Q: What does r²SCAN give for Hg_Au in monoclinic Mg2AuGa2 [No. 12] (1/6 substitution)?
A: The average DOS within approximately ±0.4 eV of the Fermi level is 0.283 states/eV per atom.

Task: estimate the r²SCAN result for orthorhombic TiPdSi [No. 62].
Answer: a-axis length 6.337 angstrom, b-axis lattice constant 3.767 angstrom, lattice parameter c 7.388 angstrom, crystal density 6.868 g cm⁻³, mean distance to the closest neighbouring atom 2.482 angstrom and closest atom–atom distance 2.407 angstrom
When TiPdSi (Pnma) is measured, a = 6.324, b = 3.779, c = 7.394 Å (quoted from experiment, on the paper's own axes).

Task: estimate the r²SCAN result for a neutral La vacancy in Mg2LaZn4 [I4/mmm] (28-atom cell).
Answer: average DOS within approximately ±0.4 eV of the Fermi level 0.311 states/eV per atom

Task: estimate the r²SCAN result for the (10-10) facet of Mo2GaC MAX phase [No. 194] (10.5 Å thick layer).
Answer: work function 4.1 eV